Simulation summary

r²SCANh gives α-BiB3O6 (C2) a bulk elastic modulus of 53 GPa. When it is measured, the bulk modulus is 38 GPa (high-pressure powder XRD).

BEEF-vdW predicts that Nb2SnC MAX phase has a bulk elastic modulus of 158 GPa. In the lab, Nb2SnC (P63/mmc) shows a bulk modulus of 180 GPa (MAX phase).